HSE06 predicts that Zr₂WAl₂ (space group #127) (using the Zr₂WSi₂ cell parameters) has a computed band gap of 0.00 eV.

HSE06 predicts that Ag₂CdCl₄ (space group #12) has a computed minimum direct band gap of 3.369 eV.

PET-OMat-S (machine-learned potential) predicts that TiAlBr6 (space group R-3) has a frequency of the lowest Γ-point optical mode (negative values denote imaginary frequencies) of 63.07 cm⁻¹.

HSE06 predicts that CoNi₅ (space group #123) ((001) biaxial strain, ε = +0.5%) has a N(E) within ~0.2 eV of E_F of 0.428 states/eV per atom, an electron spin polarization in an energy window around E_F of -54.39 % and a maximum atom-resolved spin moment of 2.144 Bohr magnetons.

GW (G₀W₀@PBE) gives La2ZnPtO6 (space group C2/m) a computed minimum direct band gap of 3.119 eV.

HSE06 gives LiYbSe₂ (space group #166) a mean atomic volume of 22.1 A^3/atom.

GGA-PBEsol gives ScPdCu₃Ni (space group #160) ((0001) biaxial strain, ε = +1%) a N(E) within ~0.2 eV of E_F of 0.451 states/eV per atom, an E_strained − E_unstrained of 2.149 meV/atom and an avg. in-plane stress (+ = tension) of 2.648 GPa.

HSE06+D3 predicts that GeH8 (space group I-4m2) (at 1 GPa) has a computed minimum direct band gap of 7.875 eV.

HISS gives Fe₅Al₃ (space group #65) (under uniaxial strain of -1.5% in the [001] direction) (remark: doubtful: the cells may be in different spin or electronic states, so their differences needn't come from the stated change) a net magnetic moment μ of 1.53 Bohr magnetons per atom.

LDA+U gives MnRhCl6 (space group C2) (spins 120° spiral) a maximum atom-resolved spin moment of 3.914 Bohr magnetons and a ΔE vs. the calculation with initially parallel spins of 2.991 meV per Mn atom.

r²SCAN gives Pb5SnZnSe7 (space group R3m) (+1% uniaxial strain along [0001]) a mean atomic volume of 28.0 A^3/atom.

GGA-PBEsol predicts that MoIr2Co (space group Ama2) (+1% uniaxial strain along [100]) has a mean atomic volume of 13.4 A^3/atom.

Experiment gives C19Cr2Fe3O19Sb2 (P-1) a = 9.105, b = 10.458, c = 16.242 Å (single crystal, 293 K, single-crystal X-ray diffraction, on the paper's own axes). r2SCAN+rVV10 predicts that C₁₉Cr₂Fe₃O₁₉Sb₂ (space group #2) (under uniaxial strain of -3% in the [010] direction) has an a-axis length of 8.851 Å, a b-axis length of 9.864 Å, a unit-cell edge length c of 15.83 Å, a density ρ of 2.582 g/cc, an average nearest-neighbor distance of 1.278 Å and a minimum distance from C to its nearest neighbors of 1.141 Å.

TASK gives C₁₈H₁₀Cl₂ (space group #2) (at p = 2 GPa) a computed minimum direct band gap of 1.386 eV.

AM05 predicts that ZnSiO₃ (space group #72) (under uniaxial strain of -1% in the [001] direction) has a computed band gap of 3.67 eV.

r²SCAN predicts that Nb₃Sb (space group #223) (under uniaxial strain of +2% in the [001] direction) has a N(E) within ~0.2 eV of E_F of 0.502 states/eV per atom, an E_strained − E_unstrained of 6.109 meV/atom and a uniaxial tensile stress (negative in compression) of 5.398 GPa.